Computed values

* osarsite (OsAsS): HSE volume 16 Å³ per atom
* HfBeSi (Pmmm, orthorhombic): optB86b-vdW volume 14 Å³ per atom
* Cs₂Cu₂In₂Te₅ (I4̄, tetragonal): r2SCAN+rVV10 volume 36 Å³ per atom
* CaHgTi2O6 (I-42m): r²SCAN volume 11 Å³ per atom
* calcium gallate (Pnma, orthorhombic): GGA-PBEsol volume 12 Å³ per atom; vs experimental value: CaGa2O4 (P21/c): volume 13.29 Å³/atom (diffraction)
* sodium trithiocarbonate (C2/c, monoclinic): r²SCAN volume 26 Å³ per atom
* La₂GeTe (R3̄m, rhombohedral): r2SCAN+rVV10 volume 33 Å³ per atom
* SmHgW₂O₈ (P1̄, triclinic): r2SCAN+rVV10 volume 15 Å³ per atom